Calculations on orthorhombic GdLiO<sub>2</sub> in Pnma, #62 with PBEsol yield a lattice constant a of 11.28 Å, a lattice constant b of 3.407 Å, a lattice constant c of 5.293 Å, a density of 6.404 g/cm³, a mean distance to the nearest neighbour of 1.989 Å and a shortest distance between two atoms of 1.901 Å. Experimentally, it has a = 11.34, b = 3.448, c = 5.326 Å (diffraction, on the paper's own axes).
With PBEsol, we obtain for tetragonal Sn<sub>2</sub>NiPd<sub>9</sub> in P4/mmm, #123 (remark: not the ground state; doubtful) a lattice constant a of 3.953 Å and a lattice constant c of 11.52 Å.
Calculations on the Cd<sub>Ni</sub> defect in tetragonal NiCu<sub>2</sub>AsS<sub>4</sub> in I-42m, #121 (1 in 4) with PBEsol yield a lattice constant a of 5.288 Å, a lattice constant c of 10.32 Å, a mean distance from the doped site to its 4 nearest neighbours of 2.501 Å and a change in volume per atom of 3.475 %.
Calculations on the P<sub>Te</sub> defect in trigonal Mo<sub>3</sub>TaSe<sub>7</sub>Te in P3m1, #156 (1 in 4) with r²SCAN+D3(BJ) yield a lattice constant a of 3.361 Å, a lattice constant c of 26.04 Å, a mean distance from the doped site to its 3 nearest neighbours of 2.402 Å and a change in volume per atom of -0.798 %.
Calculations on rock-salt LaN in Fm-3m, #225 with r2SCAN yield a lattice constant a of 5.300 Å, a density of 6.822 g/cm³, a mean distance to the nearest neighbour of 2.650 Å and a mean distance from N to its 6 nearest neighbours of 2.650 Å. Experiment gives it a = 5.3 Å (NaCl type) and a density of 6.73 g/cm³ (cubic, 298 K).
With r2SCAN, we obtain for the O<sub>N</sub> defect (next to 2 Hf, 1 Nb and 3 Zr) in monoclinic NbZr<sub>2</sub>HfN<sub>4</sub> in P2/m, #10 (1 in 16) a lattice constant a of 5.539 Å, a lattice constant b of 3.207 Å, a lattice constant c of 5.561 Å, a mean distance from the doped site to its 6 nearest neighbours of 2.359 Å and a change in volume per atom of 0.251 %.
Calculations on the Au<sub>Hg</sub> defect in monoclinic Ga<sub>2</sub>HgS<sub>2</sub>Se<sub>2</sub> in C2, #5 (1 in 5) with r2SCAN yield a lattice constant a of 7.995 Å, a lattice constant b of 10.41 Å, a lattice constant c of 5.656 Å, a mean distance from the doped site to its 4 nearest neighbours of 2.534 Å and a change in volume per atom of -0.534 %.
With HSE06, we obtain for the Si<sub>O</sub> defect (next to 2 Nb and 1 Sc) in monoclinic wolframite NbScO<sub>4</sub> (6.25% Si) a lattice constant a of 4.724 Å, a lattice constant b of 5.968 Å, a lattice constant c of 5.260 Å, a mean distance from the doped site to its 3 nearest neighbours of 2.271 Å and a change in volume per atom of 6.407 %.
With r2SCAN, we obtain for the In<sub>Zn</sub> defect (next to 3 Hf, 8 Ni and 3 Zn) in trigonal Zn<sub>2</sub>Ni<sub>3</sub>Hf in P-3m1, #164 (1 in 12) a lattice constant a of 4.195 Å, a lattice constant c of 10.35 Å, a mean distance from the doped site to its 14 nearest neighbours of 2.776 Å and a change in volume per atom of 1.506 %.
With r2SCAN, we obtain for the Si<sub>Al</sub> defect (next to 3 Sb and 1 Se) in orthorhombic Al<sub>5</sub>Sb<sub>3</sub>Se<sub>3</sub> in Pmm2, #25 (3.33% Si) a lattice constant a of 4.183 Å, a lattice constant b of 12.45 Å, a lattice constant c of 5.998 Å, a mean distance from the doped site to its 4 nearest neighbours of 2.558 Å and a change in volume per atom of -0.085 %.
Calculations on the Cd<sub>Al</sub> defect (3-fold site) in hexagonal SnAl<sub>5</sub>Sr<sub>3</sub>Ba<sub>2</sub> in P-6m2, #187 (1 in 20) with r2SCAN yield a lattice constant a of 5.934 Å, a lattice constant c of 10.96 Å, a mean distance from the doped site to its 3 nearest neighbours of 2.787 Å and a change in volume per atom of 0.456 %.
With HSE06, we obtain for a sheet of Mo2SeS3 a lattice constant a of 3.181 Å, a lattice constant b of 5.505 Å, a mean distance to the nearest neighbour of 2.405 Å, a height between the outermost atoms of 3.245 Å and a mean distance from S to its 3 nearest neighbours of 2.388 Å.
Calculations on delafossite CuScO<sub>2</sub> in R-3m, #166 with HSE06 yield a lattice constant a of 3.230 Å, a lattice constant c of 17.11 Å, a density of 4.529 g/cm³, a mean distance to the nearest neighbour of 1.908 Å and a mean distance from Cu to its 2 nearest neighbours of 1.837 Å. When it is measured, a = 3.22, c = 17.099 Å (delafossite).
With r2SCAN, we obtain for tetragonal Ga<sub>4</sub>ZnPd<sub>3</sub>Sr<sub>2</sub> in P-4m2, #115 a lattice constant a of 4.396 Å, a lattice constant c of 10.37 Å, a density of 6.950 g/cm³, a mean distance to the nearest neighbour of 2.719 Å and a mean distance from Ga to its 4 nearest neighbours of 2.560 Å.
With r2SCAN, we obtain for Ca2Ni2OF11 in P1 (middle pair) (remark: doubtful) a lattice constant a of 7.822 Å, a lattice constant b of 7.474 Å, a lattice constant c of 7.096 Å and a shortest distance between the two O atoms of 1.213 Å.
With r2SCAN, we obtain for monoclinic Al<sub>6</sub>Ag<sub>5</sub> in C2/m, #12 a lattice constant a of 9.313 Å, a lattice constant b of 2.868 Å, a lattice constant c of 13.53 Å, a density of 6.443 g/cm³, a mean distance to the nearest neighbour of 2.762 Å and a β of the conventional cell of 90.64 °.
With r2SCAN, we obtain for the Au<sub>Co</sub> defect (site 2 of 2) in orthorhombic Cu<sub>2</sub>NiCo<sub>2</sub>Ru<sub>3</sub> in C222, #21 (1 in 8) a lattice constant a of 5.233 Å, a lattice constant b of 7.266 Å, a lattice constant c of 5.220 Å, a mean distance from the doped site to its 12 nearest neighbours of 2.672 Å and a change in volume per atom of 1.742 %.
Calculations on the P<sub>S</sub> defect (site 2 of 3) in monoclinic Zn<sub>6</sub>S<sub>3</sub>Se<sub>2</sub>Te in Cm, #8 (1 in 9) with r2SCAN yield a lattice constant a of 14.74 Å, a lattice constant b of 3.911 Å, a lattice constant c of 9.511 Å, a mean distance from the doped site to its 4 nearest neighbours of 2.302 Å and a change in volume per atom of -0.131 %.
Calculations on anorpiment (As<sub>2</sub>S<sub>3</sub>) with r²SCAN+D3(BJ) yield a lattice constant a of 5.769 Å, a lattice constant b of 8.783 Å and a lattice constant c of 10.26 Å. Measurements on As2S3 (P-1) find a = 5.758, b = 8.717, c = 10.268 Å (single crystal, single-crystal X-ray diffraction, on the paper's own axes).
With r2SCAN, we obtain for orthorhombic NiCoSi in Pnma, #62 a lattice constant a of 4.924 Å, a lattice constant b of 3.648 Å and a lattice constant c of 6.991 Å. Experimentally, it has a = 4.964 Å (powder, Guinier X-ray diffraction, on the paper's own axes).
Calculations on the Ga<sub>Si</sub> defect in B20 NiSi (6.25% Ga) with r2SCAN yield a lattice constant a of 4.471 Å, a mean distance from the doped site to its 7 nearest neighbours of 2.461 Å and a change in volume per atom of 0.386 %.
With r2SCAN, we obtain for La substituting for Ce in CeFe2P2 in I4/mmm (1 in 5) a lattice constant a of 3.787 Å, a lattice constant c of 10.40 Å, a mean distance from the doped site to its 16 nearest neighbours of 3.157 Å and a change in volume per atom of 1.639 %.
Calculations on monoclinic Au<sub>2</sub>K<sub>3</sub>RbP<sub>2</sub> in Pm, #6 with r2SCAN yield a lattice constant a of 6.142 Å, a lattice constant b of 6.258 Å and a lattice constant c of 6.261 Å.
With rVV10, we obtain for vanadium incorporated on the Ta sublattice in rhombohedral TaS<sub>2</sub> in R-3m, #166 (1 in 8) a lattice constant a of 3.409 Å, a lattice constant c of 35.89 Å, a mean distance from the doped site to its 6 nearest neighbours of 2.447 Å and a change in volume per atom of -0.595 %.
Calculations on the Bi<sub>As</sub> defect in rhombohedral Cu<sub>3</sub>K<sub>2</sub>RbAs<sub>2</sub> in R-3m, #166 (1 in 8) with r2SCAN yield a lattice constant a of 5.854 Å, a lattice constant c of 20.84 Å, a mean distance from the doped site to its 3 nearest neighbours of 2.577 Å and a change in volume per atom of 2.928 %.
With r2SCAN, we obtain for the Cd<sub>Ag</sub> defect (site 1 of 2) in monoclinic ZnAg<sub>2</sub>SiS<sub>4</sub> in Pc, #7 (1 in 8) a lattice constant a of 6.427 Å, a lattice constant b of 6.489 Å, a lattice constant c of 10.29 Å, a mean distance from the doped site to its 4 nearest neighbours of 2.706 Å and a change in volume per atom of 1.152 %.
Calculations on the Ta<sub>Cr</sub> defect in C11b AlCr<sub>2</sub> in I4/mmm, #139 (1 in 18) with r2SCAN yield a lattice constant a of 2.965 Å, a lattice constant c of 8.641 Å, a mean distance from the doped site to its 4 nearest neighbours of 2.489 Å and a change in volume per atom of 2.539 %.
Calculations on In2Ga4P5Sb in Cm with PBEsol yield a lattice constant a of 13.30 Å, a lattice constant b of 4.022 Å and a lattice constant c of 11.41 Å.
Calculations on monoclinic Nb<sub>2</sub>NaKO<sub>6</sub> in Pm, #6 with r2SCAN yield a lattice constant a of 4.049 Å, a lattice constant b of 3.941 Å and a lattice constant c of 7.980 Å.
With r2SCAN, we obtain for Bi substituting for Sb (4-fold site) in Sr2Pd4PSb3 in P-4m2 (1 in 12) a lattice constant a of 4.609 Å, a lattice constant c of 10.54 Å, a mean distance from the doped site to its 4 nearest neighbours of 2.675 Å and a change in volume per atom of 0.545 %.
With HSE06, we obtain for monoclinic AlGa<sub>4</sub>P<sub>4</sub>Sb in Cm, #8 a lattice constant a of 13.12 Å, a lattice constant b of 3.959 Å, a lattice constant c of 9.705 Å, a density of 4.178 g/cm³, a mean distance to the nearest neighbour of 2.390 Å and a β of the conventional cell of 119.5 °.
Calculations on the Si<sub>P</sub> defect in monoclinic H<sub>2</sub>MnP<sub>2</sub>O<sub>7</sub> in C2/c, #15 (1 in 8) with r2SCAN yield a lattice constant a of 7.062 Å, a lattice constant b of 7.800 Å, a lattice constant c of 9.401 Å, a mean distance from the doped site to its 4 nearest neighbours of 1.628 Å and a change in volume per atom of -1.721 %.